Computed values

compound & symmetry & case & observed & functional & Weiss temperature θ from exchange constants fitted to HSE06 spin-configuration energies [K] \\
\hline
CrGeTe3 & R-3 & transition: Curie & - & HSE06 fit to orders & 223 \\
Rb2CuPd2S4 & C2/m & transition: Néel & - & HSE06 fit to orders & 22 \\
CaCu3O4 & Pm-3n & transition: Néel & - & HSE06 fit to orders & -265 \\
BaSrVWO6 & R-3 & transition: Néel & - & HSE06 fit to orders & -890 \\
MgNiMnO4 & Cmmm & transition: Néel & - & HSE06 fit to orders & -46 \\
NiFe2O4 & I212121 & transition: Curie & - & HSE06 fit to orders & -916 \\
LiCa2Mn2P3 & Cmcm, no. 63 & transition: Néel & - & HSE06 fit to orders & -1718 \\
cubic double perovskite Sr2NiIrO6 & - & transition: either & - & HSE06 fit to orders & 224 \\
LiNiO2 & I41/a & transition: Néel & LiNiO2 (R-3m): Curie-Weiss temperature = 29 K (with a little nickel in lithium's place, from the magnetic susceptibility, on a powder) & HSE06 fit to orders & -11 \\
Fe3InO6 & P-3m1, no. 164 & transition: Néel & - & HSE06 fit to orders & -1143 \\
Zn7Fe2O10 & R3m & transition: Néel & - & HSE06 fit to orders & -705 \\
FeInO3 & R32 & transition: Néel & - & HSE06 fit to orders & -371 \\
ReSi2O6 & P-31m, no. 162 & transition: Néel & - & HSE06 fit to orders & -132 \\
Cr2Si5O12 & P1 & transition: Néel & - & HSE06 fit to orders & -1125 \\
Y2CuFeO5 & Pmn21, no. 31 & transition: Néel & - & HSE06 fit to orders & -700 \\
V3O5 & P21/c, no. 14 & transition: Curie & V3O5 (monoclinic, high-temperature, C2/c): Curie-Weiss temperature = -256 K (above the 430 K transition) & HSE06 fit to orders & 74 \\
ScTiOsO6 & P312, no. 149 & transition: Néel & - & HSE06 fit to orders & -84 \\
FeVO3 & P-1, no. 2 & transition: Néel & - & HSE06 fit to orders & -799 \\
CuCo2O4 & I41/amd, no. 141 & transition: Néel & - & HSE06 fit to orders & -17 \\
Cu2Co3O5 & Pc & transition: Néel & - & HSE06 fit to orders & -559 \\